Simulation summary

## ZrTe2 [P6_3mc, No. 186]
rVV10 results
volume per atom: 31.9 Å³ per atom

## W3VSi2C6 [P3m1]
MACE-MPA-0 (machine-learned potential) results
volume per atom: 11.7 Å³ per atom

## SrCu2Ga [C2/m, No. 12]
LDA results
volume per atom: 19.5 Å³ per atom
measured: SrCu2Ga (R-3m): volume 20.96 Å³/atom (diffraction)

## K3LaBr6 [C2/m, No. 12]
rev-vdW-DF2 results
volume per atom: 39.6 Å³ per atom

## Sc3SiC [Pm-3m, No. 221]
LDA results
volume per atom: 16.4 Å³ per atom

## HfTaO4 [I41md]
PET-OMat-S (machine-learned potential) results
volume per atom: 12.4 Å³ per atom

## ScGaAl2N4 [R3m, No. 160], +0.75% equibiaxial strain in (0001)
GGA-PBEsol results
volume per atom: 11.7 Å³ per atom

## CsRb2ReO4 [I-4, No. 82]
r²SCAN results
volume per atom: 22.1 Å³ per atom

## InPbSb [P3m1, No. 156]
HSE results
volume per atom: 31.2 Å³ per atom

## Na3YP2O8 [C2/m]
SevenNet-0+D3(BJ) (machine-learned potential) results
volume per atom: 12.4 Å³ per atom

## FrCsAt2 [P4/mmm, No. 123]
r2SCAN+rVV10+SOC results
volume per atom: 51.4 Å³ per atom

## PtPd2Cd [P4/mmm]
r2SCAN-L results
volume per atom: 16.3 Å³ per atom

## W3ZnCd2Al6 [Fmmm, No. 69]
PET-OMat-S (machine-learned potential) results
volume per atom: 16.1 Å³ per atom

## AlSiO3 [P-31m, No. 162]
r2SCAN+D3(BJ)-ATM results
volume per atom: 11.2 Å³ per atom

## Y2IrAuC [P4/mmm, No. 123]
PET-OMat-S (machine-learned potential) results
volume per atom: 19.4 Å³ per atom

## CaCdSi [P63/mmc]
HISS results
volume per atom: 23.7 Å³ per atom